Computed values

Calculations on NiAs-type scandium monotelluride (+1% (11-20) biaxial strain) with GGA-PBEsol (remark: without LO-TO splitting) yield a maximum zone-center phonon frequency (no LO-TO splitting) of 224 cm^-1.
With r²SCAN, we obtain for LiO₈ in Cm (at a pressure of 6 GPa) a volume per atom of 9.1 A^3/atom.
Calculations on BaCuBiSe₃ in P2₁/m with PET-MAD-S 1.6 (machine-learned potential) yield a lowest optical phonon frequency at Γ (imaginary shown as negative) of 36.57 cm^-1.
With GGA-PBEsol, we obtain for Pd7Li in Fm-3m a lowest optical phonon frequency at Γ (imaginary shown as negative) of 97.52 cm^-1.
With PET-OMat-S (machine-learned potential), we obtain for Pb₂CdSnSe₄ in R-3m a Hill-averaged shear modulus G_H of 18.48 GPa, a modulus of elasticity (Hill average) of 49.23 GPa, a stiffness matrix element C11 of 68.55 GPa, a stiffness matrix element C12 of 36.98 GPa, a stiffness matrix element C13 of 39.18 GPa and a stiffness matrix element C33 of 71.27 GPa.
With HSE06+D3(BJ), we obtain for Ti₂Pt₂S₃Se₅ in Pm (uniaxially strained by +2.25% along [001], zero transverse strain) (remark: doubtful) a theoretical E_gap of 0.24 eV.
Experiment gives unstrained MoTe2 (2H, P63/mmc) a band gap of 1.0 eV. With DD-r2SCANH, we obtain for 2H-molybdenum ditelluride in P6₃/mmc (+2% uniaxial strain parallel to [0001]) a theoretical E_gap of 1.25 eV.
Calculations on NaAlSe₂O₈ in C2/m with rMS-RPBEl yield a hole effective mass m_h* harmonically averaged over directions of 2.119 m0.
Calculations on CdGa₂Se₂ in R-3m with DFT-LDA yield a theoretical E_gap of 0.41 eV.
Calculations on Hf₄GaGeC₂ in P-6m2 with GGA-PBEsol yield an incompressibility of 158 GPa.
With DD-RSH-CAM, we obtain for CsAuS in Cmcm a theoretical lowest direct bandgap of 3.902 eV.
Calculations on SrAg₂S₂ in I4/mmm with WC yield a volume per atom of 20.5 A^3/atom.